Computed values

When Y₂ZrSb₃ (I4/mmm) is calculated with DFT-PBEsol, the bulk modulus B_0 is 76 GPa.
We ran SevenNet-l3i5 (machine-learned potential) on CoNi₃Pt₄ (P1) and found that its bulk modulus B_0 is 226 GPa.
When TiNb₄Mo₅ (P4/mmm) is calculated with DFT-PBEsol, the bulk modulus B_0 is 222 GPa.
When Mn₂Fe₂Co (R3̄m) is calculated with MEAM (force field), the bulk modulus B_0 is 166 GPa.
We ran MACE-MPA-0 (machine-learned potential) on CaMgCu (Pbcm) and found that its bulk modulus B_0 is 35 GPa.
When A-type Lu₂O₃ is calculated with MACE-MPA-0 (machine-learned potential), the bulk modulus B_0 is 165 GPa. When Lu2O3 (Ia-3) is measured, the bulk modulus is 144 GPa (powder, equation of state).
We ran DFT-PBEsol on Co₂Zn₂Ga (P4/mbm) and found that its bulk modulus B_0 is 149 GPa.
When YMnAl₃ (Pm3̄m) is calculated with DFT-PBEsol, the bulk modulus B_0 is 94 GPa.
When GaAlB₂P₄ (Cm) is calculated with DFT-PBEsol, the bulk modulus B_0 is 116 GPa.
We ran PET-OMat-S (machine-learned potential) on MoNi₄ (C2/m) and found that its bulk modulus B_0 is 202 GPa.
When LaRuNiAs₂ (P4/nmm) is calculated with PET-OMat-S (machine-learned potential), the bulk modulus B_0 is 128 GPa.
When PtNi₂Cu₅ (I4/mmm) is calculated with DFT-PBEsol, the bulk modulus B_0 is 199 GPa.
We ran DFT-PBEsol on Rb2OsF6 (Fm-3m) and found that its bulk modulus B_0 is 16 GPa.
We ran MACE-MPA-0 (machine-learned potential) on Ta₈Cr (I4/mmm) and found that its bulk modulus B_0 is 210 GPa.
We ran PET-OMat-S (machine-learned potential) on Rh₃Co₂Ru₂Ti (Pmm2) and found that its bulk modulus B_0 is 209 GPa.
When Sr₂Zn₃InGe₄ (P4̄m2) is calculated with DFT (LDA), the bulk modulus B_0 is 67 GPa.
When ScZrNi₂ (Fm3̄m) is calculated with GAM, the bulk modulus B_0 is 111 GPa.
When Al₃In₂GaSe₆ (Cm) is calculated with PET-OMAD-S+D3(BJ) (machine-learned potential), the bulk modulus B_0 is 36 GPa.
When CsTlZn₂Sb₂ (P3̄m1) is calculated with DFT-PBEsol, the bulk modulus B_0 is 31 GPa.
We ran MACE-MPA-0 (machine-learned potential) on La₃Pt₃InGa₂ (Amm2) and found that its bulk modulus B_0 is 89 GPa.
We ran DFT-PBEsol on IrNiCu₄ (P4/mmm) and found that its bulk modulus B_0 is 206 GPa.
When TiCu2Al4 (R3m) is calculated with PET-OMAD-S (machine-learned potential), the bulk modulus B_0 is 100 GPa.
We ran PET-OMat-S (machine-learned potential) on Mo4CoGaSe8 (F-43m) and found that its bulk modulus B_0 is 96 GPa.
We ran PET-OMat-S (machine-learned potential) on V3Ir5 (Amm2) and found that its bulk modulus B_0 is 281 GPa.